First-principles data

PbCo₂Gd₂ (P4/mbm, #127)
functional: PBE+U
unit cell dimension a: 7.475 Å
lattice constant c: 3.828 Å

Dy2O2Te (I4/mmm)
functional: PBE
unit cell dimension a: 3.951 Å
lattice constant c: 12.69 Å
crystal density: 8.123 g/cc
mean distance to the closest neighbouring atom: 2.502 Å
experimental value: a = 3.921, c = 12.39 Å (powder X-ray diffraction)

Ni₄SiGe₃ (Pm, #6), -1% biaxial strain in the (001) plane
functional: r2SCAN
unit cell dimension a: 5.231 Å
b: 3.366 Å
lattice constant c: 5.825 Å
crystal density: 7.785 g/cc
mean distance to the closest neighbouring atom: 2.304 Å
shortest Ni–X distance (X in the first shell): 2.254 Å

tausonite (strontium titanate), -1.5% uniaxial strain along [111]
functional: LDA
unit cell dimension a: 3.852 Å
crystal density: 5.330 g/cc
mean distance to the closest neighbouring atom: 2.082 Å
shortest O–X distance (X in the first shell): 1.926 Å
longest O–X distance (X = first-shell neighbor): 1.926 Å
average Poisson strain: 0.390 %
experimental value: unstrained SrTiO3 (Pm-3m): density = 5.1 g/cm³; unstrained SrTiO3 (cubic perovskite, Pm-3m): a = 3.905 Å (bulk)

Ta₂LiKO₆ (R32, #155)
functional: PBEsol
unit cell dimension a: 5.491 Å
lattice constant c: 13.75 Å
crystal density: 6.995 g/cc
mean distance to the closest neighbouring atom: 2.072 Å
shortest O–X distance (X in the first shell): 1.973 Å
longest O–X distance (X = first-shell neighbor): 1.999 Å

manganite (HMnO₂), at 4 GPa
functional: r2SCAN
unit cell dimension a: 5.221 Å
b: 5.177 Å
lattice constant c: 5.267 Å
crystal density: 4.489 g/cc
mean distance to the closest neighbouring atom: 1.363 Å
shortest H–X distance (X in the first shell): 1.023 Å
experimental value: HMnO2 (P21/c): a = 5.3, b = 5.278, c = 5.307 Å (on the paper's own axes); HMnO2 (manganite, P21/c) at ambient pressure: density = 4.3 g/cm³ (specific gravity)

GaIn₂ScO₆ (R3, #146), -1.6% uniaxial strain along [11-20]
functional: LDA
unit cell dimension a: 5.295 Å
lattice constant c: 14.15 Å
crystal density: 6.457 g/cc
mean distance to the closest neighbouring atom: 2.007 Å
shortest In–X distance (X in the first shell): 2.082 Å
longest In–X distance (X = first-shell neighbor): 2.274 Å

m-hafnium oxide, +4.5% biaxial strain in the (001) plane
functional: PBEsol
unit cell dimension a: 5.306 Å
b: 5.389 Å
lattice constant c: 5.097 Å
crystal density: 9.788 g/cc
mean distance to the closest neighbouring atom: 2.123 Å
shortest Hf–X distance (X in the first shell): 2.095 Å
experimental value: HfO2 (P21/c): a = 5.116, b = 5.172, c = 5.295 Å (on the paper's own axes); unstrained HfO2 (monoclinic, baddeleyite type, P21/c): density = 10.108 g/cm³ (298 K, X-ray density)